cesium vanadium bromide (Cs3VBr7) in P4/mbm by r2SCAN+U+rVV10 -> Js 0.029 T
potassium tin arsenide (K3SnAs3) in Cm by r2SCAN+rVV10 -> ωp 1.02 eV, Fermi velocity vF (rms) 3.02 ×10⁵ m/s, ρ·λ 161 ×10⁻¹⁶ Ω m², min. plasma freq. 0.68 eV, maximum Drude plasma frequency 1.45 eV, electrical resistivity times electron mean free path (ρ·λ) for transport along the best axis 84.6 ×10⁻¹⁶ Ω m²
B2 LuMg in Pm-3m by r²SCAN -> volume per atom 26 Å³/atom; vs expt.: volume = 25.33 Å³/atom (diffraction)
C4NiS8Ta8 in R-3m by r²SCAN -> electric field gradient Vzz at Ni 0.51 ×10²¹ V/m², electric field gradient asymmetry η at the nickel nucleus 0.00, absolute value of the nuclear quadrupole coupling constant of nickel 1.99 MHz, frequency of the uppermost Ni NQR line 0.997 MHz